| compound | symmetry | theory | result | lab value |
|---|---|---|---|---|
| Ba3Ga2O6 | I4/mmm, no. 139 | r2SCAN, harmonic | lowest optical phonon at Γ (negative if imaginary) by r2SCAN 66 cm⁻¹; highest phonon at Γ without the LO shift by r2SCAN 599 cm⁻¹; lowest phonon among the waves that double the cell (negative if imaginary) by r2SCAN -223 cm⁻¹; most imaginary phonon (negative, or 0 if there is none) by r2SCAN -223 cm⁻¹; top of the phonon spectrum by r2SCAN 636 cm⁻¹ | - |
| La2CrN3 | Immm, no. 71 | r2SCAN+rVV10, harmonic | lowest optical phonon at Γ (negative if imaginary) by r2SCAN 109 cm⁻¹; highest phonon at Γ without the LO shift by r2SCAN 539 cm⁻¹; lowest phonon among the waves that double the cell (negative if imaginary) by r2SCAN 80 cm⁻¹; most imaginary phonon (negative, or 0 if there is none) by r2SCAN 0 cm⁻¹; top of the phonon spectrum by r2SCAN 584 cm⁻¹; mean phonon frequency by r2SCAN 272 cm⁻¹ | - |
| Mg2CdSeS2 | Cmc21 | r2SCAN+rVV10, harmonic | lowest optical phonon at Γ (negative if imaginary) by r2SCAN 51 cm⁻¹; highest phonon at Γ without the LO shift by r2SCAN 351 cm⁻¹; lowest phonon among the waves that double the cell (negative if imaginary) by r2SCAN 40 cm⁻¹; most imaginary phonon (negative, or 0 if there is none) by r2SCAN 0 cm⁻¹; top of the phonon spectrum by r2SCAN 402 cm⁻¹; mean phonon frequency by r2SCAN 207 cm⁻¹ | - |
| LiH5C3O4 | P2_1/c, no. 14 | r2SCAN+rVV10, harmonic | lowest optical phonon at Γ (negative if imaginary) by r2SCAN -48 cm⁻¹; highest phonon at Γ without the LO shift by r2SCAN 3135 cm⁻¹; lowest phonon among the waves that double the cell (negative if imaginary) by r2SCAN -42 cm⁻¹; most imaginary phonon (negative, or 0 if there is none) by r2SCAN -48 cm⁻¹; top of the phonon spectrum by r2SCAN 3232 cm⁻¹ | - |
| Sc17B36Sb | R-3m | r2SCAN, harmonic | lowest optical phonon at Γ (negative if imaginary) by r2SCAN 86 cm⁻¹; highest phonon at Γ without the LO shift by r2SCAN 805 cm⁻¹; lowest phonon among the waves that double the cell (negative if imaginary) by r2SCAN 80 cm⁻¹; most imaginary phonon (negative, or 0 if there is none) by r2SCAN 0 cm⁻¹; top of the phonon spectrum by r2SCAN 806 cm⁻¹; mean phonon frequency by r2SCAN 483 cm⁻¹ | - |
| MgCdTe2 | P-4m2 | r2SCAN+rVV10, harmonic | lowest optical phonon at Γ (negative if imaginary) by r2SCAN 43 cm⁻¹; highest phonon at Γ without the LO shift by r2SCAN 260 cm⁻¹; lowest phonon among the waves that double the cell (negative if imaginary) by r2SCAN 28 cm⁻¹; most imaginary phonon (negative, or 0 if there is none) by r2SCAN 0 cm⁻¹; top of the phonon spectrum by r2SCAN 284 cm⁻¹; mean phonon frequency by r2SCAN 131 cm⁻¹ | - |
| Sc3IrSi3 | Pnma, no. 62 | r2SCAN, harmonic | lowest optical phonon at Γ (negative if imaginary) by r2SCAN 77 cm⁻¹; highest phonon at Γ without the LO shift by r2SCAN 427 cm⁻¹; lowest phonon among the waves that double the cell (negative if imaginary) by r2SCAN 52 cm⁻¹; most imaginary phonon (negative, or 0 if there is none) by r2SCAN 0 cm⁻¹; top of the phonon spectrum by r2SCAN 427 cm⁻¹; mean phonon frequency by r2SCAN 246 cm⁻¹ | - |
| Ta4GaC2 | Cmcm, no. 63 | r2SCAN, harmonic | lowest optical phonon at Γ (negative if imaginary) by r2SCAN 63 cm⁻¹; highest phonon at Γ without the LO shift by r2SCAN 677 cm⁻¹; lowest phonon among the waves that double the cell (negative if imaginary) by r2SCAN 38 cm⁻¹; most imaginary phonon (negative, or 0 if there is none) by r2SCAN 0 cm⁻¹; top of the phonon spectrum by r2SCAN 677 cm⁻¹; mean phonon frequency by r2SCAN 289 cm⁻¹ | - |
| Mg2C3 | C2/m | r2SCAN, harmonic | lowest optical phonon at Γ (negative if imaginary) by r2SCAN 232 cm⁻¹; highest phonon at Γ without the LO shift by r2SCAN 1731 cm⁻¹; lowest phonon among the waves that double the cell (negative if imaginary) by r2SCAN 128 cm⁻¹; most imaginary phonon (negative, or 0 if there is none) by r2SCAN 0 cm⁻¹; top of the phonon spectrum by r2SCAN 1879 cm⁻¹; mean phonon frequency by r2SCAN 502 cm⁻¹ | - |
| RuO3 (ruthenium trioxide) | P6_322, no. 182 | r2SCAN, harmonic | lowest optical phonon at Γ (negative if imaginary) by r2SCAN 194 cm⁻¹; highest phonon at Γ without the LO shift by r2SCAN 798 cm⁻¹; lowest phonon among the waves that double the cell (negative if imaginary) by r2SCAN 92 cm⁻¹; top of the phonon spectrum by r2SCAN 798 cm⁻¹; mean phonon frequency by r2SCAN 408 cm⁻¹; ratio of the lowest phonon gap's upper edge to its lower (1 if there is no gap) by r2SCAN 1.08 | - |
| Sc2Ti2O7 | Fd-3m, no. 227 | r2SCAN, harmonic | lowest optical phonon at Γ (negative if imaginary) by r2SCAN -122 cm⁻¹; highest phonon at Γ without the LO shift by r2SCAN 836 cm⁻¹; lowest phonon among the waves that double the cell (negative if imaginary) by r2SCAN -115 cm⁻¹; most imaginary phonon (negative, or 0 if there is none) by r2SCAN -122 cm⁻¹; top of the phonon spectrum by r2SCAN 866 cm⁻¹ | - |
| Al5C3N | P63/mmc | r2SCAN, harmonic | lowest optical phonon at Γ (negative if imaginary) by r2SCAN 91 cm⁻¹; highest phonon at Γ without the LO shift by r2SCAN 860 cm⁻¹; lowest phonon among the waves that double the cell (negative if imaginary) by r2SCAN 52 cm⁻¹; most imaginary phonon (negative, or 0 if there is none) by r2SCAN 0 cm⁻¹; top of the phonon spectrum by r2SCAN 893 cm⁻¹; mean phonon frequency by r2SCAN 481 cm⁻¹ | Al5C3N (P63mc): highest zone-centre phonon 855 cm⁻¹ (powder, Raman backscattering) |
| Sc5Ge4 | Cmce, no. 64 | r2SCAN, harmonic | lowest optical phonon at Γ (negative if imaginary) by r2SCAN 87 cm⁻¹; highest phonon at Γ without the LO shift by r2SCAN 268 cm⁻¹; lowest phonon among the waves that double the cell (negative if imaginary) by r2SCAN 23 cm⁻¹; most imaginary phonon (negative, or 0 if there is none) by r2SCAN 0 cm⁻¹; top of the phonon spectrum by r2SCAN 268 cm⁻¹; mean phonon frequency by r2SCAN 178 cm⁻¹ | - |
| Ir2Sn3 | P6_3/mmc, no. 194 | r2SCAN, harmonic | lowest optical phonon at Γ (negative if imaginary) by r2SCAN 57 cm⁻¹; highest phonon at Γ without the LO shift by r2SCAN 187 cm⁻¹; lowest phonon among the waves that double the cell (negative if imaginary) by r2SCAN 31 cm⁻¹; most imaginary phonon (negative, or 0 if there is none) by r2SCAN 0 cm⁻¹; top of the phonon spectrum by r2SCAN 200 cm⁻¹; mean phonon frequency by r2SCAN 126 cm⁻¹ | - |
| MgSi2B2O8 | P-1, no. 2 | r2SCAN+rVV10, harmonic | lowest optical phonon at Γ (negative if imaginary) by r2SCAN 174 cm⁻¹; highest phonon at Γ without the LO shift by r2SCAN 1298 cm⁻¹; lowest phonon among the waves that double the cell (negative if imaginary) by r2SCAN 78 cm⁻¹; most imaginary phonon (negative, or 0 if there is none) by r2SCAN 0 cm⁻¹; top of the phonon spectrum by r2SCAN 1353 cm⁻¹; mean phonon frequency by r2SCAN 590 cm⁻¹ | - |
| chalcopyrite magnesium silicon nitride | I-42d, no. 122 | r2SCAN, harmonic | lowest optical phonon at Γ (negative if imaginary) by r2SCAN 302 cm⁻¹; highest phonon at Γ without the LO shift by r2SCAN 887 cm⁻¹; lowest phonon among the waves that double the cell (negative if imaginary) by r2SCAN 176 cm⁻¹; most imaginary phonon (negative, or 0 if there is none) by r2SCAN 0 cm⁻¹; top of the phonon spectrum by r2SCAN 1014 cm⁻¹; mean phonon frequency by r2SCAN 530 cm⁻¹ | MgSiN2 (wurtzite-derived orthorhombic, Pna21): highest zone-centre phonon 1026 cm⁻¹ (powder, Raman) |